Simulation summary

GaInAg₂Te₄ (I4̄); r2SCAN; phonon thermal conductivity κph in the direction where it is highest, from the Boltzmann equation with r2SCAN at 300 K 1.68 W/(m K)
Ag5SbS4 (Cc); r²SCAN+rVV10; mean atomic volume 20.6 Å3/atom; vs measured: Ag5SbS4 (Cmc21): volume 20.80 Å³/atom (diffraction)